Computed values

crystal & symmetry & case & measured & theory & remark & result \\
\hline
CaRe2O8 & P-3m1 & - & - & rVV10 & - & hole mass (harmonic mean over directions) 3.155 m_e; shear modulus (Hill average) 16.28 GPa; Young's modulus (Hill average) 40.24 GPa; elastic constant C11 81.52 GPa; elastic constant C12 26.57 GPa \\
GeO2 & Fm-3m & - & - & HISS & doubtful: it includes the strain energy of another functional's geometry & energy relative to the Pa-3 structure 625.1 meV/atom \\
BaGaGe & P-6m2 & - & - & SCAN & - & energy of formation -0.60 eV/atom \\
D022 VNi3 & I4/mmm & - & a = 3.54, c = 7.22 Å (D0_22) & r²SCAN & - & lattice constant a 3.489 Å; lattice constant c 7.135 Å; density 8.682 g/cm³; mean distance to the nearest neighbour 2.467 Å \\
TaPd2Al & P4/mmm & +2% equibiaxial strain in (001), other strain components zero & - & HSE06 & without LO-TO splitting & top optical phonon 262 cm-1 \\
MgV2O6 & C2/m & at 8 GPa & - & PBEsol & - & lowest optical phonon at the zone centre (negative if imaginary) 180.0 cm⁻¹; mean lattice thermal conductivity at 300 K 7.151 W/(m K); mean lattice thermal conductivity at 300 K with a single isotope of each element 7.171 W/(m K) \\
HgSnSe & Cmme & - & - & rev-vdW-DF2 & - & volume 27.2 Å³/atom \\
Ag2CuZn & C2/m & - & - & PET-OMat-S (machine-learned potential) & - & bulk modulus 100 GPa \\
V2PdN & R3m & - & - & PET-OMAD-S (machine-learned potential) & - & lowest optical phonon at the zone centre (negative if imaginary) 108.1 cm⁻¹ \\
Hf2GeN4 & P-3m1 & - & - & RPA@r²SCAN & - & energy of formation -0.76 eV/atom \\
ReRh2 & Cmcm & - & - & HSE06 & - & density of states within about 0.2 eV of the Fermi level 0.450 states/eV per atom \\
BiSbV2O8 & P2 & - & - & PET-MAD-S 1.6 (machine-learned potential) & - & lowest optical phonon at the zone centre (negative if imaginary) 29.78 cm⁻¹ \\
RbK3Na2P2 & P3m1 & - & - & LC-ωPBE & - & elastic constant C33 30.35 GPa; elastic constant C44 11.53 GPa; Poisson's ratio (Hill average) 0.241; longitudinal speed of sound in a polycrystal 4.216 km/s; transverse speed of sound in a polycrystal 2.464 km/s; elastic Debye temperature 260.4 K \\
NaLi2BiCl6 & R3 & - & - & r²SCAN & - & energy of formation -1.71 eV/atom \\
ZrSiC2 & P6_3mc & under biaxial strain of -1.5% in the (0001) plane & - & PET-OMat-S (machine-learned potential) & - & volume 13.3 Å³/atom \\
Ba2HfZrP4 & P2/m & - & - & PBEsol & - & density of states within about 0.2 eV of the Fermi level 0.188 states/eV per atom; shear modulus (Hill average) 45.11 GPa; Young's modulus (Hill average) 113.3 GPa; Poisson's ratio (Hill average) 0.256; longitudinal speed of sound in a polycrystal 4.845 km/s; transverse speed of sound in a polycrystal 2.775 km/s \\
Ni4Au & R-3m & at a pressure of 6 GPa & - & PBEsol & - & volume 11.7 Å³/atom \\
ordered Rb2Te0.5Se0.5 & P4/mmm & - & - & r²SCAN+D4 & - & static permittivity 5.6 \\
WTiSe3Te & P3m1 & under biaxial strain of -3% in the (0001) plane & - & optB88-vdW & - & computed band gap 0.00 eV \\
BaSrSn & F-43m & - & - & PET-OMAD-S (machine-learned potential) & - & energy of formation -0.60 eV/atom \\
La2GaSi2Ge & P-6m2 & - & - & HSE06 & - & computed band gap 0.00 eV \\
GaNbO4 & C2/m & under biaxial strain of -0.75% in the (001) plane & unstrained GaNbO4 (C2): volume 12.59 Å³/atom (diffraction) & r²SCAN & - & volume 12.3 Å³/atom \\
HfZrO & P3m1 & +2.4% shear deformation between [0001] and [1-100] & - & PBEsol & - & computed band gap 0.00 eV \\
orthorhombic SnS & Pnma & under biaxial strain of -1.2% in the (010) plane & SnS (Pnma): electron mobility 8.3 cm²/(V s) (polycrystal, n-type, grain-boundary scattering present); unstrained SnS (orthorhombic, distorted NaCl, Pnma): hole mobility 90 cm²/(V s) (300 K) & PBEsol on HSE06 bands + SOC & - & electron mobility at 300 K (mean over directions) 231.5 cm²/(V s); electron mobility at 300 K (in the strained plane, on average) 197.8 cm²/(V s); electron mobility at 300 K (normal to the strained plane) 298.8 cm²/(V s); hole mobility at 300 K (mean over directions) 46.56 cm²/(V s); hole mobility at 300 K (in the strained plane, on average) 36.25 cm²/(V s); hole mobility at 300 K (normal to the strained plane) 67.17 cm²/(V s) \\
Ba4CuAuO4Cl2 & C2/m & - & - & PBEsol+D3(BJ) & - & mean electron mass 0.90 m_e \\
MgCdZnS3 & R3m & +1% strain applied along the [11-20] axis & - & r²SCAN & - & computed band gap 2.26 eV \\
RhAg2CuAl4 & P3m1 & - & - & SevenNet-0 (machine-learned potential) & - & lowest optical phonon at the zone centre (negative if imaginary) 10.28 cm⁻¹ \\
La4Au2Zn3Ag3 & Fmm2 & - & - & r²SCAN & - & density of states within about 0.4 eV of the Fermi level 0.707 states/eV per atom; highest zone-centre vibration of the computed cell 172.8 cm⁻¹ \\
Sb2Te5 & Fdd2 & - & - & BLYP & doubtful & hole mass (harmonic mean over directions) 1.277 m_e \\
PbGe2SeTe2 & P3m1 & - & - & r²SCAN+rVV10 & - & lowest optical phonon at the zone centre (negative if imaginary) 42.18 cm⁻¹ \\
SrMg2SbBi & P3m1 & - & - & PBEsol & - & bulk modulus 38 GPa \\
Ti2AlRh & P4/mmm & - & - & N12 & - & lowest optical phonon at the zone centre (negative if imaginary) 132.8 cm⁻¹ \\